DFT results

Calculations on rock-salt NbC (space group Fm-3m) (+2% biaxial strain in the (110) plane) with SOGGA yield a V/N of 11 Å³/atom. When unstrained NbC (Fm-3m) is measured, the volume is 11.16 Å³/atom (diffraction).
With PBEsol, we obtain for monoclinic NaLiCdO2 (space group No. 12) (under biaxial strain of +2.25% in the (001) plane) (remark: without LO-TO splitting) a highest phonon wavenumber at q = 0 (without LO–TO splitting) of 536 cm-1.
Calculations on Ru3Rh2Al5 (space group P2/m) (on the lattice of Ru3Ni2Al5) with PBEsol yield a calculated VBM–CBM gap of 0.0 eV.
Calculations on trigonal Be3Zn3S5Se (space group No. 156) (under biaxial strain of -1% in the (0001) plane) with PBEsol yield a lowest zone-centre optic mode frequency (negative when imaginary) of 45.96 cm-1, a one-third of the trace of the high-frequency dielectric tensor of 5.942, an isotropically averaged refractive index n(λ → ∞) of 2.438 and a birefringence (ne − no) of 0.053.
Calculations on Ta2CrIr (space group P4/mmm) (-3.6% biaxial strain in the (001) plane, other dimensions held) with PBEsol yield a lowest zone-centre optic mode frequency (negative when imaginary) of 121.7 cm-1.
Calculations on tetragonal MgTiRu2 (space group No. 123) with PET-OMat-S (machine-learned potential) yield a Voigt–Reuss–Hill shear modulus of 70.44 GPa, an isotropic Young's modulus in the Voigt–Reuss–Hill (VRH) scheme of 181.6 GPa, a C11 of 266.2 GPa, a C12 of 97.36 GPa, a C13 of 97.58 GPa and a C33 of 190.9 GPa.
Calculations on Ir3Ga (space group P4/mmm) with PBEsol yield a V/N of 14 Å³/atom.
With PET-OMAD-S (machine-learned potential), we obtain for tetragonal V2MoSi (space group No. 131) an E_f of -0.5 eV/atom.
Calculations on Ru3Al5 (space group Cmm2) with HSE06 yield a calculated VBM–CBM gap of 0.0 eV.
Calculations on monoclinic ZrS3 (space group No. 11) (under biaxial strain of -2.4% in the (001) plane) with PET-OMat-S+D3(BJ) (machine-learned potential) yield a ΔE vs. the undeformed cell of 10.51 meV/atom and a mean biaxial stress (tension positive) of -3.581 GPa.
Calculations on monoclinic CsKLi2ZrS4 (space group No. 3) with r²SCAN yield a theoretical density of 2.677 g/cm^3, a nearest-neighbor distance averaged over all atoms of 2.671 Å, a unit-cell edge length a of 6.123 Å, a b of 6.079 Å, a cell length c of 7.249 Å and a lattice angle β of the conventional cell of 111.3 °.
With HSE06, we obtain for tetragonal ordered Cd0.5Zn0.5SnSb2 (space group No. 82) (remark: doubtful: the gap is so narrow that the bands may be inverted) an average electron effective mass of 0.02 m_e.
With r2SCAN+D3(BJ), we obtain for monoclinic ordered Zn0.5Cd0.5SiGeO5 (space group No. 5) a one-third of the trace of the high-frequency dielectric tensor of 3.495 and an isotropically averaged refractive index n(λ → ∞) of 1.869.
With r²SCAN, we obtain for cubic LaCu4In (space group No. 216) an E_f of -0.2 eV/atom.
Calculations on hexagonal RbYO2 (space group No. 194) with PBEsol yield a V/N of 17 Å³/atom.
Calculations on rhombohedral Ti2IrN (space group No. 166) with WC yield an electronic DOS in a window of about ±0.2 eV centered on the Fermi energy of 0.719 states/eV per atom and a ⟨vF⟩ of 3.692 10⁵ m/s.
Calculations on monoclinic Mg2Zn4SSe2Te3 (space group No. 6) with PBEsol yield a compression modulus of 51 GPa.
With r2SCAN+D3(BJ)+SOC, we obtain for orthorhombic BaHgSe2 (space group No. 38) (uniaxial strain ∥ [100]: +1%) a V/N of 31 Å³/atom. When unstrained BaHgSe2 (Pmc21) is measured, the volume is 30.76 Å³/atom (153 K, diffraction).
With HSE06, we obtain for tetragonal NiSn2 (space group No. 140) an electronic DOS in a window of about ±0.2 eV centered on the Fermi energy of 0.332 states/eV per atom.
With r²SCAN, we obtain for hexagonal Hf2AlO (space group No. 194) an E_f of -1.4 eV/atom.
Calculations on tetragonal Lu2CrO6 (space group No. 121) (sheared by +3% between the [110] and [001] axes) with DSH yield a calculated VBM–CBM gap of 4.8 eV.
Calculations on monoclinic Sr2CaZn2P4 (space group No. 12) with MACE-MPA-0 (machine-learned potential) yield a V/N of 22 Å³/atom.
Calculations on monoclinic MgSbTe2Br (space group No. 12) with PBEsol (remark: without LO-TO splitting) yield a highest phonon wavenumber at q = 0 (without LO–TO splitting) of 252 cm-1.
With HSE06, we obtain for LaAuO (space group P4/nmm) a calculated minimum direct band gap of 0.922 eV.
With PBEsol, we obtain for RbTaO3 (space group R-3) a directionally averaged hole effective mass (harmonic mean) of 1.667 m_e, a Voigt–Reuss–Hill shear modulus of 33.78 GPa, an isotropic Young's modulus in the Voigt–Reuss–Hill (VRH) scheme of 88.01 GPa, a C11 of 191.3 GPa and a C12 of 98.34 GPa.
With r²SCAN, we obtain for hexagonal Ca5Mg (space group No. 187) a V/N of 40 Å³/atom.
Calculations on cubic CaSrMgMoO6 (space group No. 216) with r²SCAN yield an E_f of -2.8 eV/atom.
With SCAN+rVV10, we obtain for tetragonal Mg4Zn3O7 (space group No. 139) a directionally averaged hole effective mass (harmonic mean) of 0.826 m_e.
With PBEsol, we obtain for tetragonal Ba2LaAgF8 (space group No. 139) (remark: without LO-TO splitting) a highest phonon wavenumber at q = 0 (without LO–TO splitting) of 387 cm-1.
Calculations on tetragonal Ti3Zn2Ga (space group No. 123) with HSE06 yield a V/N of 15 Å³/atom.
Calculations on monoclinic ordered Mg0.25Hg0.25Zn0.25Cd0.25Te (space group No. 8) (under biaxial strain of -3% in the (010) plane) with HSE06 yield a unit-cell edge length a of 16.34 Å, a b of 4.682 Å, a cell length c of 7.648 Å, a theoretical density of 5.861 g/cm^3, a nearest-neighbor distance averaged over all atoms of 2.717 Å and a shortest Cd–X distance (X in the first shell) of 2.792 Å.
Calculations on cubic Y3InN (space group No. 221) with PET-OMat-S (machine-learned potential) yield a compression modulus of 86 GPa.